Computed values

Within DFT (PBEsol), Si<sub>2</sub>GeC (P-4m2) (+1.6% [110] uniaxial strain, lateral dimensions fixed) is found to have a density of states N(E) averaged over approximately E<sub>F</sub> ± 0.2 eV of 0.209 states/eV per atom and an avg. Fermi velocity v<sub>F</sub> of 4.978 10⁵ m/s.

Within DFT (r2SCAN), Pb2TaTiO6 (Fm-3m) is found to have a density of states at the Fermi level of 0.274 states/eV per atom.

Within PBE+D3(BJ), ReMo<sub>3</sub>S<sub>8</sub> (Pmm2) ((010) plane strained biaxially by -3%) is found to have a density of states N(E) averaged over approximately E<sub>F</sub> ± 0.4 eV of 0.218 states/eV per atom, an E(ε) − E(0) of 24.27 meV per atom and a mean in-plane stress σ<sub>∥</sub> (positive = tensile) of -7.989 GPa.

Na<sub>2</sub>CuSbI<sub>6</sub> (P4/m) was studied in DFT (PBE) (remark: without LO-TO splitting), where its ω<sub>max</sub>(Γ) equals 122 1/cm.

Within DFT (r2SCAN), AlBN<sub>2</sub> (R3m) ((0001) biaxial strain, ε<sub>∥</sub> = +2%, ε<sub>⊥</sub> = 0) is found to have a conduction-band effective mass of 0.42 m_e.

Within DFT (PBE), VAlSi2S2 (P4mm, No. 99) is found to have a calculated density of 3.682 g/cm^3, an average nearest-neighbour interatomic distance of 2.479 Å, an a-axis lattice constant of 3.410 Å, a c lattice constant of 7.687 Å and a ⟨d<sub>NN</sub>⟩ (Al site, 9-fold coordination) of 2.698 Å.

Within GW (G0W0 from PBE), sulvanite copper niobium sulfide (under uniaxial strain of +2% in the [001] direction) is found to have a computed smallest direct gap of 2.901 eV.

ZnC2Se2 (Pc) (on the lattice of CdC2Se2) was studied in DFT (PBEsol) (remark: doubtful), where its density of states N(E) averaged over approximately E<sub>F</sub> ± 0.2 eV equals 0.025 states/eV per atom.

Within DFT (PBE), CrWN (P4/nmm) (under uniaxial strain of +1% in the [110] direction) is found to have a density of states N(E) averaged over approximately E<sub>F</sub> ± 0.2 eV of 0.520 states/eV per atom, an E(ε) − E(0) of 1.648 meV per atom and a σ<sub>uniaxial</sub> (tensile > 0) of 5.361 GPa.

aluminum nitride (AlN) (Fm-3m) ((111) plane strained biaxially by +0.8%) was studied in PBE+D2, where its average volume per atom equals 8.4 Å^3/atom. Measurements on unstrained AlN (P63mc) find a volume of 10.43 Å³/atom (diffraction).

A two-dimensional structure of CdGeBr<sub>6</sub> was studied in WC, where its IP equals 6.89 eV.

Within DFT-LDA, AlTlNi<sub>6</sub>N<sub>2</sub> (P4/mmm) ((001) plane strained biaxially by +2.25%) is found to have a density of states N(E) averaged over approximately E<sub>F</sub> ± 0.2 eV of 0.586 states/eV per atom.

Within PBE+D3(BJ), Bi<sub>6</sub>Te<sub>5</sub>Se (P3m1) ((0001) plane strained biaxially by -2%) is found to have an E(ε) − E(0) of 5.553 meV per atom and a mean in-plane stress σ<sub>∥</sub> (positive = tensile) of -1.377 GPa.

ZrBr3 (P63/mcm) was studied in optB88-vdW (remark: doubtful), where its density of states N(E) averaged over approximately E<sub>F</sub> ± 0.2 eV equals 0.401 states/eV per atom.

Al<sub>2</sub>ZnNi<sub>2</sub>Fe (Pm) (under uniaxial strain of +1% in the [001] direction) was studied in DFT (PBE), where its magnetic moment equals 0.06 μB/atom.

Within DFT (PBEsol), PZT 50/50 (Pb<sub>2</sub>ZrTiO<sub>6</sub>) (P4mm) ((100) plane strained biaxially by -3.6%) is found to have an average volume per atom of 12.8 Å^3/atom.

Within DFT (PBEsol), Fe<sub>2</sub>BaP<sub>2</sub> (I4/mmm) ((100) plane strained biaxially by -2%) is found to have a density of states N(E) averaged over approximately E<sub>F</sub> ± 0.2 eV of 0.491 states/eV per atom, an E(ε) − E(0) of 8.331 meV per atom and a mean in-plane stress σ<sub>∥</sub> (positive = tensile) of -3.876 GPa.

Within PET-MAD-S 1.6 (machine-learned potential), AlCuAu<sub>2</sub> (I-4m2) is found to have a ΔE<sub>f</sub> of -0.22 eV/atom.

K2CoNiO4 (P-3m1) was studied in DFT (PBEsol) (remark: doubtful: it includes the strain energy of another functional's geometry), where its ΔE<sub>f</sub> equals -1.11 eV/atom.

Within DFT (PBE), Ru4Pt (P-3m1) is found to have an average volume per atom of 14.2 Å^3/atom.

Within DFT (PBEsol), RuBiFe2O6 (R3) (remark: not the ground state) is found to have a density of states N(E) averaged over approximately E<sub>F</sub> ± 0.2 eV of 0.825 states/eV per atom, a spin polarization P close to the Fermi level of -33.30 % and a maximum spin magnetic moment on a single atom of 3.320 Bohr magnetons.

Within LDA (VWN), Cu<sub>4</sub>Pt (R-3m) is found to have a computed bandgap of 0.00 eV.

Within DFT (PBE), Cu2PBr (P-6m2) is found to have a density of states N(E) averaged over approximately E<sub>F</sub> ± 0.4 eV of 0.380 states/eV per atom.

monoclinic rubidium tantalate was studied in DFT (PBEsol) (remark: doubtful), where its conduction-band effective mass equals 2.80 m_e.